Simulation summary

Ca2HgSi (space group Fm-3m) | HISS+SOC | isotropic shear modulus μ (Hill approximation) 33.46 GPa | modulus of elasticity (Hill average) 80.13 GPa | elastic stiffness constant C11 91.18 GPa | elastic stiffness constant C12 20.66 GPa | elastic stiffness constant C44 32.30 GPa | isotropic Poisson ratio (VRH) 0.198
Sc3GaO (space group P63/mmc) | SOGGA | formation energy per atom -1.54 eV per atom
beta-NaFeO2-type ZnGeN2, (001) in-plane biaxial strain of +0.75% | HSE06 | calculated energy gap 3.25 eV [experimental value: unstrained ZnGeN2 (Pna21): band gap 3.2 eV (powder, diffuse reflectance at room temperature)]
zinc-blende ZnS (space group F-43m), (110) biaxial strain, ε∥ = +2%, ε⊥ = 0 | HSE06 | calculated energy gap 3.13 eV [experimental value: unstrained ZnS (cubic, F-43m): band gap 3.68 eV (298 K)]
SnPb5C4Ge2 (space group P1) | BEEF-vdW | formation energy per atom 1.05 eV per atom
L12 Pt3Ni (space group Pm-3m) | r²SCAN+SOC | max. atomic spin moment ms 0.971 μB | highest atom-resolved orbital moment mL in absolute value 0.079 μB
InAl4AsSb4 (space group R3m), +1.5% uniaxial strain along [11-20] | PBEsol | strain energy 1.329 meV atom⁻¹ | uniaxial stress (tension positive) 1.005 GPa
MoSi2 (space group P4/mmm) | PBEsol | ρλ figure of merit for c-axis transport 6.067 10⁻¹⁶ Ω m²
Al3AsSb2 (space group I-4m2), uniaxial strain ∥ [001]: +1.5% | RS-DDH | calculated energy gap 1.42 eV
Sc3C (space group R-3m) | HSE06 (remark: doubtful: it includes the strain energy of another functional's geometry) | formation energy per atom -0.36 eV per atom
InAlSe2 (space group C2/m), lattice fixed to that of InAlS2 | PBEsol | electronic density of states near the Fermi level (within about 0.2 eV) 0.064 states/eV per atom
K4Pt2SeS3 (space group C2) | r2SCAN | ε∞ (isotropic average) 5.098 | n∞ (orientational average) 2.258
BaZnIn (space group C2/m) | PBEsol | electronic density of states near the Fermi level (within about 0.4 eV) 0.665 states/eV per atom
NaHgSbO4 (space group I-4) | PBEsol (remark: without LO-TO splitting) | top zone-centre optical mode 693 cm^-1
Lu3GaO6 (space group Cmc21), at 12 GPa | HSE06+BSE | BSE refractive index at 589 nm 2.064
wurtzite InSb, strained +1.8% in shear between [1-100] and [0001] | WC | calculated energy gap 0.00 eV [experimental value: unstrained InSb (zincblende, F-43m): band gap 0.17 eV (300 K)]
MgAl3O (space group Pm-3m) | MACE-MPA-0 (machine-learned potential) | formation energy per atom -0.71 eV per atom
Tl2CdPbBr6 (space group R3) | GLLB-SC | electron effective mass 0.43 m_0
VInPF6 (space group P3) | LDA | net spin moment 0.33 μ_B/atom
CuLa2N2 (space group I4/mmm) | PET-MAD-S 1.6 (machine-learned potential) (remark: without LO-TO splitting) | top zone-centre optical mode 524 cm^-1
PbZnSSe (space group P63mc), under 2 GPa | TPSSh | calculated minimum direct energy gap 2.078 eV
Mg4CdZnO6 (space group Pm) | PBEsol | atomic volume 15.3 Å³ per atom
SiGeO4 (space group P1), (100) in-plane biaxial strain of -0.5% | r²SCANh | calculated energy gap 6.14 eV
ScIr2Ga (space group Fm-3m), +1% biaxial strain in the (110) plane | SevenNet-l3i5 (machine-learned potential) | atomic volume 15.6 Å³ per atom
RbLiO (space group P4/nmm) | B3PW91 | calculated energy gap 2.31 eV
Hf3C2 (space group P-3m1) | LDA | formation energy per atom -0.86 eV per atom
Sc2S3 (space group R-3c) | SevenNet-0 (machine-learned potential) | atomic volume 21.5 Å³ per atom
Mo6GeSi2 (space group P-62m) | PBEsol | K0 250 GPa
Pb3SnO6 (space group R-3), -1% uniaxial strain along [11-20] | r²SCAN+rVV10 | atomic volume 14.2 Å³ per atom
MgAgCl3 (space group R-3), +3% biaxial strain in the (0001) plane | PBEsol+D3(BJ) | atomic volume 20.8 Å³ per atom
BaMg2S3 (space group P-3m1) | HSE06 | calculated energy gap 2.60 eV
Zr4S7Te (space group R3m), lattice fixed to that of Sn4S7Te | PBEsol (remark: doubtful: the gap is so narrow that the bands may be crossed or inverted) | calculated minimum direct energy gap 0.084 eV